{"compound": "TiTe2", "space_group": "P63mc", "method": "DFT-LDA", "volume per atom [Å³ per atom]": 24.9, "measured": "TiTe2 (P-3m1): volume = 26.76 Å³/atom (diffraction)"}
{"compound": "As2Ga2AlSb5", "space_group": "R3m", "method": "r²SCAN", "volume per atom [Å³ per atom]": 31.4}